DFT results

| Compound | Space group | System | observed | Functional | Remark | Result |
|---|---|---|---|---|---|---|
| Ga₂SSe₂ | Imm2 | (001) plane strained biaxially by -1% | - | DFT (LDA) | - | total energy per atom referenced to zero strain 1.348 meV atom⁻¹; average in-plane stress (σ_xx + σ_yy)/2 (tensile > 0) -0.891 GPa |
| BeZn2S3 | Imm2 | - | - | DFT (r2SCAN) | - | formation enthalpy -1.05 eV atom⁻¹ |
| NiOZr₃ | Cmcm | (001) plane strained biaxially by +2% | - | MACE-MPA-0 (machine-learned potential) | - | V/N 16.9 A^3/atom |
| Ga₂O₃ | Pnnm | - | Ga2O3 (C2/m): volume 10.44 Å³/atom (273 K, diffraction) | PET-MAD-S 1.6 (machine-learned potential) | - | V/N 14.4 A^3/atom |
| wurtzite BN | - | ε_[112̄0] = -2.4%, uniaxial | unstrained BN (hBN, P63/mmc): exciton binding energy 149 meV (single crystal, optical absorption and cathodoluminescence); unstrained BN (phase not stated): refractive index 2.117 (at 589 nm, 4-coordinate polymorph) | HSE06+BSE | - | ground-state direct-exciton binding energy 0.426 eV; refractive index at λ = 589 nm from the Bethe–Salpeter equation 2.200 |
| ORb₂Se₂Zn₂ | C2/m | - | - | r2SCAN+D3(BJ) | without LO-TO splitting | highest-frequency Γ mode without LO–TO splitting 660 cm-1 |
| SrHfO3 | R-3 | on the lattice of CaHfO3 | unstrained SrHfO3 (cubic perovskite, Pm-3m): band gap 6.1 eV | DD-RSH-CAM | - | calculated band gap 7.91 eV |
| paramontroseite VO2 | Pnma | +2% biaxial strain in the (001) plane | - | PBEsol+U | - | net spin moment 0.33 Bohr magnetons per atom |
| V5Ge | Cmmm | - | - | AM05 | - | V/N 13.0 A^3/atom |
| AgAuTi₄ | Cmmm | - | - | r2SCAN+rVV10 | - | mean density of states in a window of roughly ±0.2 eV centred on E_F 0.505 states/eV per atom |
| AlMgRhTi | F4̄3m | in the unit cell of MgTiRhGa | - | DFT-PBEsol | - | frequency of the lowest Γ-point optical mode (negative values denote imaginary frequencies) 186.9 cm-1; one-third of the trace of the high-frequency dielectric tensor 23.37; long-wavelength index of refraction (isotropic average) 4.835; n_e − n_o 0.000 |
| ordered Sn₀.₂₅Ge₀.₁₂₅Si₀.₆₂₅ | P3m1 | - | - | DFT-PBEsol | - | V/N 23.6 A^3/atom |
| LuO₈ScTa₂ | C2 | - | - | HSE06+BSE | doubtful | ground-state direct-exciton binding energy 0.603 eV; refractive index at λ = 589 nm from the Bethe–Salpeter equation 2.245 |
| Ba₃Y | Fm3̄m | - | - | WC | - | formation enthalpy 0.14 eV atom⁻¹ |
| SV₂ | P4/nmm | - | - | vdW-DF3-opt1 | - | V/N 13.8 A^3/atom |
| LiHfRhSi | F-43m | - | - | DFT (r2SCAN) | - | formation enthalpy -0.83 eV atom⁻¹ |
| AgLi₅ | P6̄2m | - | - | DFT (LDA) | - | V/N 16.3 A^3/atom |
| As₂CuGa₃Se₂ | P4̄m2 | 3 GPa | - | DFT (LDA) | without LO-TO splitting | highest-frequency Γ mode without LO–TO splitting 292 cm-1 |
| K2MgSiS4 | I-42m | - | - | hybrid DFT (HSE06) | doubtful: it includes the strain energy of another functional's geometry | formation enthalpy -1.28 eV atom⁻¹ |
| GaZnZr | C2/m | - | - | DFT (r2SCAN) | - | average distance from the Zn site to its 10 nearest neighbors 2.805 angstrom |
| BrF₂Na | P6₃/mmc | - | - | RPA@r2SCAN | - | formation enthalpy -1.82 eV atom⁻¹ |
| CaMg₂Te₃ | Cmcm | - | - | DFT (r2SCAN) | - | m_e* 0.55 m_0 |
| AgCaGe₂Si | I4mm | - | - | DFT-PBEsol | - | formation enthalpy -0.27 eV atom⁻¹ |
| ordered In₀.₅Al₀.₅P₀.₂₅As₀.₇₅ | P3m1 | - | - | CAM-B3LYP | - | calculated direct band gap 3.930 eV |